First-principles data

With r2SCAN-L, we obtain for D0a NbNi3 a volume of 12 Å³/atom. In experiments on it, the volume is 12.32 Å³/atom (diffraction).

With rev-vdW-DF2, we obtain for SrMgPF (P4/nmm, #129) a lowest optical phonon at the zone centre (negative if imaginary) of 79.06 cm⁻¹.

Calculations on V3MnGa2C2 (P-6m2, #187) with r2SCAN yield an energy of formation of -0.5 eV/atom.

With PBEsol, we obtain for ordered Cd0.75Zn0.25S0.5Te0.5 (R3m, #160) (-0.5% biaxial strain in the (0001) plane) (remark: doubtful: the gap is so narrow that the bands may be crossed or inverted) a calculated smallest direct gap of 0.036 eV.